PBEsol run on In2GaN2As [P3m1] finished: volume per atom = 17.5 Å^3/atom
LDA run on beta-PbO₂, +1.2% biaxial strain parallel to (100) finished: volume per atom = 13.8 Å^3/atom; vs observed: unstrained PbO2 (P42/mnm): volume = 13.88 Å³/atom (diffraction)
LDA run on AgSrCO3F [P-6m2] (remark: doubtful) finished: reciprocal of the direction-averaged inverse hole effective mass = 1.689 m0
r2SCAN+D3(BJ) run on ordered Zr₀.₅Ti₀.₅S₃ [Pm, No. 6], [010], [001] shear strain component = +3.6% finished: energy relative to the unstrained structure = 1.653 meV per atom, shear stress component = 0.733 GPa
PBEsol run on ordered CoPSe₀.₂₅S₀.₇₅ [R3, No. 146] finished: heat of formation = -0.67 eV per atom
TASK run on CaSiPAs [I2₁2₁2₁, No. 24] finished: calculated Eg = 2.10 eV
rVV10 run on Se [C2/m] finished: a-axis lattice constant = 7.409 angstrom, b = 4.057 angstrom, length of lattice vector c = 4.691 angstrom, crystallographic density Dx = 4.533 g/cm³, average nearest-neighbour interatomic distance = 2.327 angstrom, conventional-cell β = 124.9 °; vs observed: Se (hexagonal (metallic), P3121): density = 4.79 g/cm³
HSE12s run on ordered Ta₀.₅Nb₀.₅S₀.₅Se₁.₅ [P3m1, No. 156] finished: density of states within about 0.2 eV of the Fermi energy = 0.732 states/eV per atom